We ran HSE06@PBE on Br4PbSn in #10 and found that its computed band-gap energy is 2.7 eV.
We ran HSE06@PBE on GeHfN8Si4 in #6 (+2.4% equibiaxial strain in (001), other strain components zero) and found that its computed band-gap energy is 4.2 eV.
As measured, In0.5Al0.5P (alloy, F-43m) has a smallest direct gap of 2.69 eV (film, 5 K). We ran GW (G0W0 from PBE) on ordered In0.5Al0.5P in #115 (uniaxial strain ε = -0.5% along [001]) and found that its computed band-gap energy is 2.3 eV.
We ran PBE0@PBE on ordered NaAl0.5In0.5Si2O6 in #5 (+1.2% (001) biaxial strain) and found that its computed band-gap energy is 6.7 eV.
We ran HSE06@PBE on ordered Sn0.5Ge0.25Si0.25O2 in #35 (-3.6% equibiaxial strain in (010), other strain components zero) and found that its computed band-gap energy is 4.3 eV.
Experiment gives Ga0.75Al0.25N (alloy, amorphous) an optical gap of 4.1 eV (film, from transmission cutoff near 300 nm, UV-visible transmission). We ran HSE06@PBE on ordered Ga0.75Al0.25N in #156 (+0.5% (0001) biaxial strain) and found that its computed band-gap energy is 3.8 eV.
We ran optB88-vdW on Ga4Te2SeS in P3m1 and found that its computed band-gap energy is 0.4 eV.
Experiment gives CdIn2Te4 (I-4) a band gap of 1.15 eV (293 K, indirect, unpolarized, optical absorption). When defect chalcopyrite CdIn2Te4 is calculated with PBEsol0, the computed band-gap energy is 2.0 eV.
Experiment gives Si0.5Ge0.5 (alloy, amorphous) an optical gap of 1.43 eV (film, hydrogenated a-Si,Ge:H, about 50 at.% Ge, magnetron sputtered, Tauc plot). We ran PBE0@PBE on SiGe in C2/c and found that its computed band-gap energy is 1.7 eV.
We ran TPSS on C2Hf4N3Zr in #44 (-0.5% (001) biaxial strain) and found that its computed band-gap energy is 0.0 eV.
Measurements on unstrained GaAs (F-43m) find a band gap of 1.42 eV (300 K). When zinc-blende GaAs in F-43m (-3% biaxial strain in the (001) plane) is calculated with PBE, the computed band-gap energy is 0.6 eV.
We ran LDA on AlBGa2P4 in #25 and found that its computed band-gap energy is 0.9 eV.
When SbScSe3 in #160 is calculated with HSE06, the computed band-gap energy is 1.1 eV.
We ran PW91 on a freestanding sheet of BiGeInTe4 (uniaxial strain of -1.2% parallel to the shortest primitive vector) (remark: doubtful: the gap is so narrow that the bands may be crossed or inverted) and found that its computed band-gap energy is 0.1 eV.
As measured, GaAs0.5P0.5 (alloy, F-43m) has a band gap of 2.05 eV. When CuAu-ordered GaAs0.5P0.5 is calculated with HSE06+D3(BJ), the computed band-gap energy is 1.9 eV.
When AlInO3 in P63/mmc is calculated with HSE06, the computed band-gap energy is 3.8 eV.
When AlCuO12Sb4 in #10 is calculated with PBE+U, the computed band-gap energy is 0.0 eV.
In the lab, unstrained ClLi (NaCl structure, Fm-3m) shows a band gap of 9.4 eV. When wurtzite ClLi (-2.4% (0001) biaxial strain) is calculated with PBE, the computed band-gap energy is 6.0 eV.
When Ga0.25Al0.75N (alloy, wurtzite, P63mc) is measured, the band gap is 5.25 eV (film, 300 K, deep-UV photoluminescence). We ran LDA on ordered Ga0.25Al0.75N in #6 and found that its computed band-gap energy is 3.7 eV.
When CNNbV in #160 (-2.4% equibiaxial strain in (0001), other strain components zero) is calculated with WC, the computed band-gap energy is 0.0 eV.
When cubic SrF2 in Fm-3m is calculated with PBE+D4, the computed band-gap energy is 6.8 eV.
When C3Ge4Si3 in #160 is calculated with GFN1-xTB (tight binding), the computed band-gap energy is 0.0 eV.
When CaC2-type BaO2 is calculated with LDA, the computed band-gap energy is 2.1 eV.
Experimentally, SZn (sphalerite, F-43m) has a band gap of 3.8 eV (p-type). When zinc-blende SZn in #216 (-2.4% uniaxial deformation along [110], cell otherwise fixed) is calculated with GW (G0W0 from PBE), the computed band-gap energy is 3.1 eV.
In experiments on Al2O3 (phase not stated), the band gap is 8.8 eV (approximate). We ran GW (G0W0 from PBE) on Al2O3 in #148 and found that its computed band-gap energy is 8.3 eV.
We ran HSE06@PBE on GeO6Si2 in #21 (uniaxial strain ε = -2.25% along [001]) and found that its computed band-gap energy is 6.6 eV.
We ran PBEsol on Sc2SnZn in #123 and found that its computed band-gap energy is 0.0 eV.
We ran rSCAN on Ir2NbZr in #38 and found that its computed band-gap energy is 0.0 eV.
We ran GW (G0W0 from PBE) on tetragonal S2Si (+1.5% equibiaxial strain in (001), other strain components zero) and found that its computed band-gap energy is 4.3 eV.
When O2SeY2 in #164 (uniaxial strain ε = +2% along [0001]) is calculated with LAK, the computed band-gap energy is 2.6 eV.
We ran rev-vdW-DF2 on PbSnBr2I2 in Pm (+1.6% biaxial strain in the (001) plane) and found that its computed band-gap energy is 1.7 eV.
Experimentally, unstrained HfO4Si (amorphous) has a band gap of 6.0 eV. We ran PBE0@PBE on HfO4Si in #65 (-3% equibiaxial strain in (001), other strain components zero) and found that its computed band-gap energy is 4.7 eV.